Simulation summary

Q: What does DFT-PBEsol give for BaCuGaP2 (No. 119) (ε = +1% along [100], all other strain components zero)?
A: The energy relative to the unstrained cell is 0.628 meV/atom.

Q: What does DFT-PBEsol give for Mg3ScGaO6 (No. 160)?
A: The hole mass (harmonic mean over directions) is 1.211 m_e.

Task: estimate the PET-MAD-S 1.6 (machine-learned potential) result for SnGeC4 (P3m1).
Answer: lowest optical phonon at the zone centre (negative if imaginary) 104.2 cm⁻¹

Q: What does DFT-r2SCAN give for ordered W0.75Mo0.25Si2 (No. 10) (under biaxial strain of +1.5% in the (010) plane)?
A: The longest distance from Mo to its first shell of neighbours is 2.659 Å and the strain normal to the (010) plane is -0.501 %.

Q: What does DFT-PBEsol give for Al3PAsSb (Cm) (+4.5% biaxial strain in the (001) plane) (remark: doubtful)?
A: The static permittivity is 13.1.

Task: estimate the DFT-PBEsol result for MgInAlO4 (No. 160) (+1.2% uniaxial deformation along [0001]).
Answer: lattice constant a 3.274 Å, lattice constant c 25.47 Å, density 4.849 g/cm³, mean distance to the nearest neighbour 1.952 Å, shortest distance from O to its first shell of neighbours 1.874 Å and longest distance from O to its first shell of neighbours 2.184 Å

Task: estimate the DFT-PBE result for Sc6InN7 (No. 166).
Answer: lattice constant a 3.220 Å, lattice constant c 54.93 Å, density 4.873 g/cm³, mean distance to the nearest neighbour 2.265 Å, shortest distance from Sc to its first shell of neighbours 2.243 Å and longest distance from Sc to its first shell of neighbours 2.272 Å

Q: What does DFT-PBEsol give for In2GaSb3 (No. 164)?
A: The energy of formation is 0.02 eV per atom.

Task: estimate the DFT-r2SCAN result for PtCu (No. 221).
Answer: volume 13.4 Å³ per atom

Q: What does DFT (LDA) give for AlB2-type TaB2 (P6/mmm)?
A: The volume is 8.8 Å³ per atom.
When TaB2 (P6/mmm) is measured, the volume is 8.98 Å³/atom (diffraction).

Q: What does DFT-PBE give for PtNiGe2 (No. 11) (remark: doubtful: it includes the strain energy of another functional's geometry)?
A: The energy of formation is -0.38 eV per atom.

Task: estimate the LAK result for hcp Cu (P63/mmc) (+1.5% biaxial strain in the (10-10) plane).
Answer: density of states within about 0.2 eV of the Fermi level 0.310 states/eV per atom and mean Fermi velocity 10.21 10⁵ m/s

Q: What does TPSS give for ZrTe2 (No. 164) (under biaxial strain of +0.5% in the (0001) plane)?
A: The density of states within about 0.2 eV of the Fermi level is 0.319 states/eV per atom and the mean Fermi velocity is 5.329 10⁵ m/s.

Q: What does DFT-r2SCAN give for bct Sn (No. 139) (remark: doubtful: it relaxed to a cell whose proportions differ from the given one's by over 8%)?
A: The bulk modulus is 50 GPa.
When it is measured, the bulk modulus is 56.65 GPa (body-centered tetragonal, high-pressure phase, extrapolated to zero pressure, diamond anvil XRD).

Task: estimate the DFT-PBE result for L12 FeCu3 (Pm-3m) (remark: not the ground state).
Answer: elastic constant C12 129.7 GPa, elastic constant C44 41.76 GPa, largest spin moment on one atom 2.613 μB, Poisson's ratio (Hill average) 0.413, longitudinal speed of sound in a polycrystal 4.535 km/s and transverse speed of sound in a polycrystal 1.747 km/s

Q: What does r2SCAN+D3(BJ) give for TaWAs2Cl2 (No. 187) (under 8 GPa pressure)?
A: The density of states within about 0.2 eV of the Fermi level is 0.448 states/eV per atom.